{"compound": "Hg₂IrCu₃", "space_group": "#166", "method": "HISS", "average volume per atom [Å^3/atom]": 15.3}
{"compound": "zinc-blende cadmium sulphide", "space_group": "#216", "system": "+1.6% uniaxial strain parallel to [111]", "method": "DFT-PBEsol", "average volume per atom [Å^3/atom]": 24.8, "observed": "unstrained CdS (F-43m): volume = 24.81 Å³/atom (diffraction)"}
{"compound": "In₂Te", "space_group": "#63", "system": "+1% isotropic strain within the (100) plane", "method": "DFT-r2SCAN", "average volume per atom [Å^3/atom]": 31.1}
{"compound": "Mg₂CoZnCu₂", "space_group": "#12", "method": "DFT-PBEsol", "average volume per atom [Å^3/atom]": 13.9}
{"compound": "La₂CuAgPt₄Zn₄", "space_group": "#10", "method": "DFT-r2SCAN", "average volume per atom [Å^3/atom]": 17.9}
{"compound": "ordered CsCl₀.₂I₀.₈", "space_group": "#71", "method": "DFT-PBEsol", "average volume per atom [Å^3/atom]": 52.6}
{"compound": "K₂H₂S", "space_group": "#15", "method": "DFT-r2SCAN", "average volume per atom [Å^3/atom]": 20.5}
{"compound": "YLuV2Se8", "space_group": "I-4", "system": "+0.75% biaxial strain in the (001) plane", "method": "BLYP", "average volume per atom [Å^3/atom]": 26.8}
{"compound": "InSbSe₃", "space_group": "#36", "system": "-1.5% uniaxial strain parallel to [100]", "method": "MACE-MPA-0+D3(BJ) (machine-learned potential)", "average volume per atom [Å^3/atom]": 26.3}
{"compound": "Na₃Ag₂AuF₆", "space_group": "#12", "method": "MS-PBEl", "average volume per atom [Å^3/atom]": 16.2}
{"compound": "ZrSn2S4Se2", "space_group": "P3m1", "system": "+3% uniaxial strain along [11-20]", "method": "r²SCAN+D3(BJ)", "average volume per atom [Å^3/atom]": 24.2}
{"compound": "SrW2O6", "space_group": "C2/m", "method": "BLYP", "average volume per atom [Å^3/atom]": 14.9}